Simulation summary

With HSE, we obtain for orthorhombic Sb2O3 (Pnma, #62) a mean atomic volume of 19.9 A^3/atom. Measurements on Sb2O3 (Fd-3m) find a volume of 17.34 Å³/atom (diffraction). With Boltzmann equation in r2SCAN, we obtain for orthorhombic FrAcHf2O6 (Pmn21, #31) (temperature: 300) an average κL (r2SCAN, 300 K) of 1.58 W/(m·K), a worst-direction phonon thermal conductivity kph at 300 K (Boltzmann transport, r2SCAN) of 1.52 W/(m·K), a max-to-min anisotropy ratio of the phonon thermal conductivity at 300 K from r²SCAN BTE calculations of 1.10, an average phonon linewidth-to-frequency ratio at 300 K from the Boltzmann transport equation with r2SCAN of 5.5 % and an off-diagonal share of the lattice thermal conductivity at 300 K from r2SCAN Boltzmann transport of 29 %. Calculations on tetragonal Al2TeSe4 (I4/m, #87) with r2SCAN+rVV10 yield a mean atomic volume of 25.9 A^3/atom. Calculations on cubic MgAuIn (F-43m, #216) (wavelength: 633, thickness: 10) with GGA-PBEsol yield a CIE b* of 31, a chroma C* of 31, a fraction of incident solar radiation absorbed by a flat surface of 23 %, a T_vis (daylight, 10 nm thick film) of 56 %, a spectral bandwidth of optical hyperbolicity of 0.00 eV and a polarization-dependent reflectance difference (633 nm) of 0 points.